monoclinic Al₂Ga₄As₅Sb [Pm] by PET-MAD-S 1.6 (machine-learned potential) => bulk modulus 61 GPa
monoclinic ReMoS₂Se₂ [Cm], (100) plane strained biaxially by +1.6% by LAK => density of states within about 0.2 eV of the Fermi level 0.436 states/eV per atom
tetragonal Ba122, (110) plane strained biaxially by -2.25% by LDA (remark: doubtful) => density of states within about 0.2 eV of the Fermi level 0.628 states/eV per atom
orthorhombic VTi₃Si₈ [Amm2], (001) plane strained biaxially by -1.6% by LDA => calculated band gap 0.00 eV
B2 AlSc by PBEsol+SOC => density of states within about 0.2 eV of the Fermi level 0.398 states/eV per atom, mean Fermi velocity 4.531 10⁵ m/s
orthorhombic PbSc₂Te₄ [Pnma] by PET-OMAD-S (machine-learned potential) => shear modulus (Hill average) 21.19 GPa, Young's modulus (Hill average) 54.45 GPa, Poisson's ratio (Hill average) 0.285, longitudinal speed of sound in a polycrystal 3.291 km/s, transverse speed of sound in a polycrystal 1.805 km/s, elastic Debye temperature 194.0 K
tetragonal CdPbSTe [P4/mmm], at 2 gigapascals by PBE => density of states within about 0.2 eV of the Fermi level 0.145 states/eV per atom
monoclinic VTaO₅ [Pm], at 20 gigapascals by HSEsol => calculated smallest direct gap 2.772 eV
wurtzite zinc oxide [P6₃mc], (0001) plane strained biaxially by +1.5% by MACE-MPA-0 (machine-learned potential) => volume 12.6 Å³ per atom [experimental value: unstrained ZnO (P63mc): volume = 11.80 Å³/atom (diffraction)]
alpha-quartz silica [P3₁21], (0001) plane strained biaxially by +1.2% by r2SCAN => mean electron effective mass 0.50 electron masses [experimental value: SiO2 (amorphous): electron mass = 0.5 m_e (film, tunnelling effective mass, thermally grown thin oxide, Fowler-Nordheim tunnelling)]
tetragonal Ti₂NbHfO₈ [P422], (100) plane strained biaxially by -0.8% by PBEsol => largest spin moment on one atom 0.540 μB
FeSi-type manganese monosilicide by PBE => net magnetic moment 0.49 μB per atom [experimental value: saturation moment per atom = 0.2 μB (B20, spontaneous moment per Mn; helimagnetic in zero field)]
monoclinic Zn₅CdMg₂O₈ [Cm], (001) plane strained biaxially by -1% by MACE-MPA-0 (machine-learned potential) => energy relative to the unstrained cell 1.193 meV/atom, mean in-plane stress, positive in tension -1.499 GPa
orthorhombic Hf₂CaSnO₆ [Amm2] by PBE => calculated smallest direct gap 3.327 eV
triclinic Re₂O₄Cl₅ [P1], (001) plane strained biaxially by +1.5% by rev-vdW-DF2 => volume 22.2 Å³ per atom [experimental value: unstrained Re2O4Cl5 (P1): volume = 22.82 Å³/atom (diffraction)]
orthorhombic IrPtGeSi [Pmn2₁], uniaxial strain ε = +2% along [010] by PBEsol => lattice constant a 3.571 Å, lattice constant b 5.611 Å, lattice constant c 6.062 Å, density 13.34 g/cm³, mean distance to the nearest neighbour 2.439 Å, shortest distance from Pt to its first shell of neighbours 2.462 Å
cubic Ir₄InCuO₈ [F4̄3m], uniaxial strain ε = -1.2% along [110] by LDA => density of states within about 0.4 eV of the Fermi level 0.327 states/eV per atom
trigonal HfSi₄C₅ [P3m1] by PBE => hole mass (harmonic mean over directions) 0.715 m_e
Zn2SSe [P3m1] by MS2 (remark: doubtful: it includes the strain energy of another functional's geometry) => formation energy -0.70 eV per atom
Cd2SnGeO6 [R3] by SevenNet-l3i5+D3(BJ) (machine-learned potential) => elastic constant C44 69.73 GPa
trigonal Sb₅GaN₄As₂ [P31m], keeping the In₅GaN₄As₂ lattice by PBEsol => lowest optical phonon at the zone centre (negative if imaginary) -81.56 cm⁻¹
monoclinic potassium hexachlorostannate (K₂SnCl₆) [P2₁/c] by HSE06@PBE => calculated smallest direct gap 4.251 eV
rhombohedral WTa₃C₄ [R3̄m], uniaxial strain ε = -2% along [0001] by PBEsol => volume 10.7 Å³ per atom
ordered W₀.₅Mo₀.₅Se₂, nanosheet, strained +2% along both in-plane axes by GFN1-xTB (tight binding) => energy relative to the unstrained cell 8.329 meV/atom, mean in-plane stress, positive in tension 2.019 N/m
Co4NiGe [P-6m2], at 7.5 GPa by LDA => density of states within about 0.2 eV of the Fermi level 1.389 states/eV per atom, spin polarisation near the Fermi level -67.17 %, largest spin moment on one atom 1.335 μB
B2 AuZn [Pm-3m] by PET-OMAD-S (machine-learned potential) => bulk modulus 130 GPa [experimental value: bulk modulus = 131.5 GPa (single crystal, from measured elastic constants)]
Cs2Se [P63/mmc], at 0.5 GPa by r2SCAN => volume 40.7 Å³ per atom
alpha-sodium hydroxide [Cmcm] by revPBE+D3(BJ) => mean electron effective mass 0.52 electron masses
orthorhombic BaBC₇ [Amm2] by PBEsol => volume 13.0 Å³ per atom
monoclinic Al₅In₂PAs₆ [Cm] by r2SCAN => shortest distance from In to its first shell of neighbours 2.599 Å, longest distance from In to its first shell of neighbours 2.633 Å
MnFeNi2 [I-4m2] by PET-OMat-S (machine-learned potential) => lowest optical phonon at the zone centre (negative if imaginary) 205.3 cm⁻¹
MgCo4O5 [I-4m2] by PBEsol => density of states within about 0.2 eV of the Fermi level 0.890 states/eV per atom, largest spin moment on one atom 2.361 μB